[vdW-DF2] double perovskite LiLa₂RuO₆, -2.25% (010) biaxial strain: electron effective mass m* = 1.55 mₑ
[PBE] MgHgZnTe3 (C2221) (remark: doubtful: it includes the strain energy of another functional's geometry): ΔE relative to the Imm2 configuration = 0.638 meV/atom
[PET-MAD-S 1.6 (machine-learned potential)] VWSi₂ (Pmmm, orthorhombic): minimum optical phonon frequency ω_min at the Γ point (imaginary modes negative) = -125.9 1/cm
[r2SCAN+rVV10] bismuth antimonate (Cmmm, orthorhombic): theoretical smallest direct gap = 2.379 eV
[LDA] GeSi₉ (R3m, rhombohedral), -1.5% (0001) biaxial strain: unit-cell edge length a = 3.784 Å, c = 47.33 Å, mass density = 2.762 g/cm^3, average nearest-neighbor distance ⟨dNN⟩ = 2.328 Å, shortest bond length from Si to its first coordination sphere = 2.325 Å, maximum first-shell bond length around silicon = 2.380 Å
[PBE+D3(BJ)] H₄InNF₄ (I4/mcm, tetragonal): hole effective mass (harmonic mean over directions) = 1.540 mₑ
[LDA] Pb₂HfSnO₆ (P4/mmm, tetragonal), under 2.5 GPa pressure: theoretical smallest direct gap = 2.443 eV
[PBE] PdNi₆AgIn₄ (Pmm2, orthorhombic), +1.5% (001) biaxial strain: unit-cell edge length a = 4.499 Å, b lattice parameter = 5.263 Å, c = 8.755 Å, mass density = 8.217 g/cm^3, average nearest-neighbor distance ⟨dNN⟩ = 2.571 Å, shortest bond length from In to its first coordination sphere = 2.571 Å
[PBE] ScSi₂TaO₈ (I4̄m2, tetragonal): unit-cell edge length a = 6.556 Å, c = 5.969 Å, mass density = 5.308 g/cm^3, average nearest-neighbor distance ⟨dNN⟩ = 1.720 Å, shortest bond length from Si to its first coordination sphere = 1.646 Å, maximum first-shell bond length around silicon = 1.647 Å
[r2SCAN] Hf₂NbTi₅Si₈ (Pmm2, orthorhombic), -1.2% (010) biaxial strain: unit-cell edge length a = 3.589 Å, b lattice parameter = 7.559 Å, c = 9.090 Å, mass density = 6.154 g/cm^3, average nearest-neighbor distance ⟨dNN⟩ = 2.597 Å, shortest bond length from Nb to its first coordination sphere = 2.653 Å
[PBEsol] In₂Al₅AsSb₄P₂ (Cm, monoclinic), [100] axis strained uniaxially by +1%: cell volume per atom = 27 Å3/atom
[PBEsol] moncheite (platinum ditelluride), -0.5% (101̄0) biaxial strain: cell volume per atom = 25 Å3/atom [experimental value: unstrained PtTe2 (P-3m1): volume 24.43 Å³/atom (diffraction)]
[PBE] VW (Cmmm, orthorhombic): cell volume per atom = 15 Å3/atom
[PET-OMat-S (machine-learned potential)] BaTiO3 (Amm2), +3% uniaxial strain along [010]: E(ε) − E(0) = 4.937 meV/atom, stress along the uniaxial loading direction (positive for tension) = 3.588 GPa
[CHGNet 0.3.0 (machine-learned potential)] cubic perovskite PbSnO3 (Pm-3m): minimum optical phonon frequency ω_min at the Γ point (imaginary modes negative) = -174.8 1/cm
[HSE06@PBE] Al₃InP₂As₂ (Fmm2, orthorhombic): theoretical band gap = 1.9 eV
[PBEsol] LaB₂ (P6/mmm, hexagonal), +1.5% (112̄0) biaxial strain: unit-cell edge length a = 3.317 Å, c = 4.324 Å, mass density = 6.576 g/cm^3, average nearest-neighbor distance ⟨dNN⟩ = 2.197 Å, shortest bond length from B to its first coordination sphere = 1.856 Å, maximum first-shell bond length around boron = 1.988 Å
[WC] RbBiO2 (R-3m): theoretical smallest direct gap = 1.482 eV
[PBE] SnGeTe₂ (Fd3̄m, cubic) (remark: doubtful: it includes the strain energy of another functional's geometry): ΔE relative to the R3̄m configuration = -0.069 meV/atom
[PBE] Hf₃AlN (Cmcm, orthorhombic), +1.5% (001) biaxial strain: maximum first-shell bond length around nitrogen = 2.264 Å, strain perpendicular to the (001) plane = -1.066 %
[PBEsol] TaNb₇N₈ (Pmm2, orthorhombic), [010] axis strained uniaxially by +4.5%: density of electronic states g(E) within roughly 0.4 eV on either side of the Fermi level = 0.187 states/eV per atom, E(ε) − E(0) = 35.67 meV/atom, stress along the uniaxial loading direction (positive for tension) = 24.62 GPa
[PBE] AgGeN (P63mc): unit-cell edge length a = 3.031 Å, c = 11.04 Å, mass density = 7.354 g/cm^3, average nearest-neighbor distance ⟨dNN⟩ = 2.254 Å
[LDA] PdPtGeSi (Pm, monoclinic), [001] axis strained uniaxially by -1.2%: density of electronic states g(E) within roughly 0.4 eV on either side of the Fermi level = 0.268 states/eV per atom
[SevenNet-0 (machine-learned potential)] NbCr₂RuCN (Pm, monoclinic) (remark: doubtful: it relaxed to a cell whose proportions differ from the given one's by over 8%): cell volume per atom = 11 Å3/atom
[r2SCAN] Sr2SeSO2 (Cc): hole effective mass (harmonic mean over directions) = 1.381 mₑ
[LAK] Sc₂AlN₃ (Immm, orthorhombic) (remark: doubtful): electron effective mass m* = 0.37 mₑ
[r2SCAN] Sn₂GeSi₅ (Cmm2, orthorhombic): unit-cell edge length a = 8.088 Å, b lattice parameter = 8.110 Å, c = 5.782 Å, mass density = 3.945 g/cm^3, average nearest-neighbor distance ⟨dNN⟩ = 2.445 Å
[PBE+D3(BJ)] PtSeTe (P3m1, trigonal), under 1.5 GPa pressure: density of electronic states g(E) within roughly 0.2 eV on either side of the Fermi level = 0.337 states/eV per atom, ⟨vF⟩ = 5.299 10⁵ m/s
[PBEsol] LaYPt₄Ge₄ (P4mm, tetragonal): enthalpy of formation = -1.0 eV/atom
[HSE06] SnS2, sheet: theoretical band gap = 2.4 eV
[PET-MAD-S 1.6 (machine-learned potential)] vacancy-ordered double perovskite cesium hexachlorotellurate(IV), -1.5% uniaxial deformation along [110], cell otherwise fixed: E(ε) − E(0) = 0.551 meV/atom, stress along the uniaxial loading direction (positive for tension) = -0.359 GPa
[r2SCAN] HgVSe2S, sheet, on the lattice of HgPSe2S: electron effective mass m* = 0.84 mₑ